Computed values

BrH4N phase III | rVV10 | volume: 11.1 Å³/atom [experimental value: volume = 11.70 Å³/atom (diffraction)]
α-W, +1% uniaxial strain along [111] | PBEsol | volume: 15.7 Å³/atom [experimental value: unstrained W (Im-3m): volume = 15.85 Å³/atom (298 K, diffraction)]
strontium silver phosphide (SrAgP) (P-6m2, no. 187) | r2SCAN | volume: 23.6 Å³/atom [experimental value: SrAgP (P63/mmc): volume = 23.09 Å³/atom (diffraction)]
LiNbIrGa intermetallic (F-43m, no. 216) | PET-MAD-S 1.6+D3(BJ) (machine-learned potential) | volume: 14.3 Å³/atom